PBE0@PBE predicts that a (0001)-oriented Ba3GaN3 surface [P6_3/m, no. 176] (11.4 Å thick film) has a computed minimum direct band gap of 2.319 eV.

optB88-vdW predicts that the point defect S_Se^{×} (site 2 of 2) in Pt2SSe2Te [P3m1, no. 156] (24-atom simulation cell, with respect to the elemental phases) (remark: doubtful: it includes the strain energy of another functional's geometry) has a formation energy E_f of -0.3 eV.

PBE+D4 predicts that the point defect V_N^{×} (site 1 of 4) in alpha-Si3N4 [P31c, no. 159] (simulation box of 28 atoms) has a computed largest eigenvalue gap in the neighborhood of the Fermi level of 1.463 eV and a computed energy separation between the highest filled and lowest empty states of 0.509 eV. In experiments on undoped Si3N4 (P31c), the optical gap is 5.6 eV (powder, diffuse reflectance edge).

rev-vdW-DF2 gives a (100)-oriented BaCu2As2 surface [I4/mmm, no. 139] (10.5 Å thick film) a near-Fermi-level density of states (DOS, window half-width ≈ 0.2 eV) of 0.510 states/eV per atom.

PBE+D3(BJ) predicts that the (11-20) surface of InGa4As4Sb [R3m] (8.3 Å film) has an ionisation energy of 4.7 eV.

HSE06@PBE gives a (11-20)-oriented HgZnS2 surface [R3m, no. 160] (6.0 Å thick film) an electron affinity χ of 4.2 eV.

PBE gives the point defect V_Si^{×} (site 3 of 3) in Pd2Ni2GeSi3 [Pm, no. 6] (simulation box of 32 atoms) a near-Fermi-level density of states (DOS, window half-width ≈ 0.4 eV) of 0.296 states/eV per atom.

WC predicts that an atomically thin sheet of TaMoTe2Se2 (remark: doubtful) has a work function of 5.1 eV.

optB88-vdW predicts that NaLi2Bi3S6 [C2/m, no. 12] (remark: doubtful: the cell and its end members may not have kept one structure) has a formation energy referenced to the R-3m phases of NaBiS2 and LiBiS2 of 6.290 meV atom⁻¹.

HSE06@PBE gives a sheet of Zr3Se2S4 an electron affinity χ of 4.7 eV.

rSCAN gives Cs2AgBiBr6 [Fm-3m, no. 225] (remark: doubtful: it includes the strain energy of another functional's geometry) an enthalpy of formation of -1.4 eV atom⁻¹.

PBE predicts that a (100)-oriented AgCuAs2S2 surface [Pmn2_1, no. 31] (3.9 Å thick film) has an ionisation energy of 5.1 eV.

rev-vdW-DF2 gives the point defect S_Se^{×} (site 7 of 7) in W3MoSSe7 [P3m1, no. 156] (simulation box of 36 atoms) a mean outward displacement of first-shell atoms from the defect site of -0.038 Å and a max. displacement of host atoms of 0.040 Å.

PBEsol gives a neutral O interstitial in Ge3SSeTe [Cm] (24-atom cell) a computed energy separation between the highest filled and lowest empty states of 0.000 eV.

optB88-vdW gives a (11-20) film of CoPt (about 8 Å thick ({110} on the underlying cubic axes), with Ni for the outermost Co) a near-Fermi-level density of states (DOS, window half-width ≈ 0.2 eV) of 1.391 states/eV per atom, a spin polarization near the Fermi level of -62.85 % and a largest atomic spin magnetic moment of 1.842 μ_B.

PET-OMat-S (machine-learned potential) predicts that a (100)-oriented CaCo2P2 surface [I4/mmm, no. 139] (3.9 Å thick film) has a surface energy per unit area of 1.3 J m-2.

r²SCAN predicts that the (010) surface of Fe3Co [Immm] (7.9 Å film) has a magnetic moment per atom of 2.5 μB/atom.

SevenNet-0 (machine-learned potential) predicts that the point defect N_O in Ba2ZrTiO6 [Fm-3m, no. 225] (1 out of 24) has a substitutional energy of 4.9 eV.

AM05 predicts that a (110)-oriented LiBi surface [P4/mmm, no. 123] (9.4 Å thick film) (remark: doubtful) has a surface energy per unit area of 0.5 J m-2.

r²SCAN predicts that a (100)-oriented Ni4As3Bi surface [Imm2, no. 44] (9.2 Å thick film) has a near-Fermi-level density of states (DOS, window half-width ≈ 0.2 eV) of 0.428 states/eV per atom.

BLYP gives a (100)-oriented tetragonal ZrAl3 surface (10.0 Å thick film) a work function of 3.5 eV. Measurements on ZrAl3 (phase not stated) find a work function of 3.31 eV (1400 K, approximate).

HSE06@PBE gives a (0001)-oriented Ga3NO3 surface [P6_3/m, no. 176] (7.8 Å thick film) a computed minimum direct band gap of 2.068 eV.

PBE+D3(BJ) gives a neutral Ta vacancy in TaMoS3Te [P3m1] (24-atom cell, from the pure elements) a formation energy E_f of 5.7 eV.

PBEsol predicts that HfZrGe2O8 [I-4m2, no. 119] has a unit-cell edge length a of 6.677 Å and a lattice parameter c of 6.253 Å.